Crystal & Symmetry & Case & Method & Remark & Result & expt. \\
\hline
Cd$_{2}$AsCl & R3m, No. 160 & - & PET-OMAD-S (machine-learned potential) & - & bulk modulus B$_{0}$ 29 GPa & - \\
Ag$_{9}$CuIn$_{2}$Sn$_{4}$ & Cm, No. 8 & - & MACE-MPA-0 (machine-learned potential) & without LO-TO splitting & highest Γ-point phonon frequency 143 cm-1 & - \\
FeCl$_{2}$ & C2/m, No. 12 & uniaxially strained by +1% along [010] & rev-vdW-DF2 & not the ground state & magnetic moment 0.00 μ_B/atom & unstrained FeCl2 (R-3m): saturation moment per atom 1.467 μB (single crystal, in a saturating field, 4.2 K, saturation magnetisation above the metamagnetic transition) \\
LaIn$_{2}$N$_{3}$ & P-3m1, No. 164 & - & DFT (PBE) & - & bulk modulus B$_{0}$ 136 GPa & - \\
FeCo$_{2}$NiB$_{4}$ & Pm, No. 6 & under biaxial strain of -4.5% in the (100) plane & DFT (PBE) & - & a 4.118 angstrom; b-axis lattice constant 2.898 angstrom; lattice parameter c 5.013 angstrom; mass density 7.652 g cm⁻³; average nearest-neighbor distance ⟨d$_{NN}$⟩ 1.920 angstrom; shortest center-to-vertex distance in the Ni coordination polyhedron 2.086 angstrom & - \\
TaNbP$_{2}$ & Imm2, No. 44 & uniaxially strained by +0.5% along [010] & MACE-MPA-0 (machine-learned potential) & - & min. optical phonon freq. at Γ (imag. as negative) 120.7 cm-1 & - \\
Pb$_{2}$Hg$_{2}$S$_{3}$Se & P3m1, No. 156 & - & DFT (PBEsol) & - & mass density 6.744 g cm⁻³; average nearest-neighbor distance ⟨d$_{NN}$⟩ 2.663 angstrom; a 4.266 angstrom; lattice parameter c 15.47 angstrom; mean distance d$_{avg}$ of the 4 nearest atoms from the Hg site 2.599 angstrom & - \\
GaAlN$_{2}$ & P3m1, No. 156 & uniaxially strained by -2.25% along [11-20] & HSE06@PBE & - & calculated band gap 4.33 eV & - \\
WSSe & - & two-dimensional crystal, +1% equibiaxial in-plane strain & GLLB-SC & - & calculated minimum vertical band gap 2.203 eV & - \\
In$_{2}$Ga$_{2}$AlP$_{5}$ & R3m, No. 160 & under 0.5 GPa pressure & PBE+D3(BJ) & - & volume per atom 22.3 Å^3/atom & - \\
InAu$_{2}$As$_{2}$P & P3m1, No. 156 & - & PET-OMat-S (machine-learned potential) & without LO-TO splitting & highest Γ-point phonon frequency 267 cm-1 & - \\
VSn$_{3}$S$_{7}$Se & P3m1, No. 156 & - & DFT (PBEsol) & - & magnetic moment 0.09 μ_B/atom & - \\
CeO2 & I41/amd & - & DFT (PBE) & doubtful: it includes the strain energy of another functional's geometry & relative energy (fluorite-type polymorph taken as zero) 128.9 meV per atom & - \\
HfZr$_{2}$TiO$_{8}$ & I-42m, No. 121 & under biaxial strain of -1% in the (110) plane & MACE-MPA-0 (machine-learned potential) & - & min. optical phonon freq. at Γ (imag. as negative) 73.69 cm-1 & - \\
ZrTi3O8 & C222 & +3% biaxial strain in the (010) plane & DFT (PBE) & - & calculated band gap 2.05 eV & - \\
Pt$_{2}$Bi$_{2}$Te$_{5}$ & P-3m1, No. 164 & - & DFT-LDA & doubtful: it includes the strain energy of another functional's geometry & ΔE$_{f}$ -0.23 eV atom⁻¹ & - \\